| Crystal | Symmetry | Case | Theory | Remark | Result | experiment |
|---|---|---|---|---|---|---|
| MgCu2GeSe4 | I-4 | - | DFT-LDA | - | atomic volume 22 Å³ per atom | - |
| PbTi2SnO6 | Fm-3m | P = 4 GPa | GGA-PBEsol | - | atomic volume 12 Å³ per atom | - |
| Mn5SeTe4 | I-4m2 | - | PBEsol+DMFT | not the ground state | largest screened d-shell local moment in the paramagnetic phase 4.829 Bohr magnetons; max. instantaneous d moment 4.847 Bohr magnetons | - |
| Ba2Ga3Al4Ge | P-4m2 | +3% (001) biaxial strain | HSE03 | - | atomic volume 24 Å³ per atom | - |
| Sr2Bi2O2Se3 | C2/m | - | MACE-MPA-0 (machine-learned potential) | - | E_form -1.6 eV atom⁻¹ | - |
| BeZn2Se2Te | P3m1 | +0.75% biaxial strain in the (10-10) plane | GGA-PBEsol | - | electron effective mass 0.12 m₀ | - |
| Na2ScInCl6 | R3 | R3 ordering, 25% unlike pairs | GGA-PBEsol | - | theoretical density 2.714 g/cm3; avg. NN distance rNN 2.597 Å | - |
| MgHfPtZn | P42/mmc | - | r2SCAN+rVV10 | - | mean density of states in a window of roughly ±0.2 eV centred on EF 0.429 states/eV per atom | - |
| orthorhombic BaCu2Se2 | - | - | r²SCAN | - | lattice parameter a 9.588 Å; b 4.196 Å; lattice parameter c 10.79 Å; theoretical density 6.465 g/cm3; avg. NN distance rNN 2.612 Å; d_min(Cu–first shell) 2.449 Å | a = 9.595, b = 4.208, c = 10.773 Å (diffraction, on the paper's own axes) |
| Na4CdAs2 | R-3m | +2.4% biaxial strain in the (0001) plane | SevenNet-0 (machine-learned potential) | - | total energy per atom referenced to zero strain 3.244 meV atom⁻¹; mean in-plane stress (negative in compression) 0.719 GPa | - |
| Fe3Pt12Cu | P4/mmm | - | SevenNet-0 (machine-learned potential) | not the ground state | bulk elastic modulus 241 GPa | - |
| V2RhNi8 | C2/m | - | MACE-MPA-0 (machine-learned potential) | without LO-TO splitting | highest optical phonon frequency at Γ 241 cm^-1 | - |
| Ag2SnCl6 | R-3 | -1% biaxial strain in the (0001) plane | rev-vdW-DF2 | doubtful | hole conductivity effective mass (directional harmonic mean) 1.928 m₀ | - |
| Li2SiSeO6 | R3 | - | HSE | - | E_form -1.8 eV atom⁻¹ | - |
| Hg3S2Se | P-4m2 | P-4m2 ordering, 44% unlike pairs | Stillinger-Weber (force field) | - | atomic volume 26 Å³ per atom | - |
| C8H10ClN3O | P-1 | - | r2SCAN+D3(BJ) | - | lattice parameter a 7.014 Å; b 8.416 Å; lattice parameter c 8.605 Å; theoretical density 1.456 g/cm3; avg. NN distance rNN 1.138 Å; d_min(N–first shell) 1.021 Å | - |
| LaRu12B6 | R-3m | - | r²SCAN | - | E_form -0.3 eV atom⁻¹ | - |
| YTiZr6Cu4 | I4mm | - | MACE-MPA-0 (machine-learned potential) | - | atomic volume 20 Å³ per atom | - |
| Sn2As2Se5 | P-3m1 | under +4.5% shear between [1-100] and [0001] | r2SCAN+rVV10 | - | calculated Eg 0.2 eV | - |
| CsRbF4 | P4/mmm | - | r²SCAN | - | atomic volume 20 Å³ per atom | - |
| RbBe4As3 | P4/mmm | - | r²SCAN | - | C33 77.06 GPa; C44 28.90 GPa; VRH Poisson's ratio 0.212; polycrystalline P-wave velocity 4.939 km/s; transverse wave speed cT in a polycrystalline solid 2.987 km/s; θD from elastic constants 374.4 K | - |
| WNi4Al3 | I4/mmm | -2% uniaxial strain parallel to [001] | GGA-PBEsol | - | mean density of states in a window of roughly ±0.2 eV centred on EF 0.482 states/eV per atom; total energy per atom referenced to zero strain 2.023 meV atom⁻¹; uniaxial normal stress (compression negative) -3.040 GPa | - |
| güggenite (MgCu2O3) | - | under +4.5% shear between [001] and [010] | PBEsol+DMFT | - | largest screened d-shell local moment in the paramagnetic phase 0.857 Bohr magnetons; max. instantaneous d moment 0.937 Bohr magnetons | - |
| Ni2Co5Cu | Cmmm | at the lattice parameters of Pt2Co5Cu | HSE | - | calculated Eg 0.0 eV | - |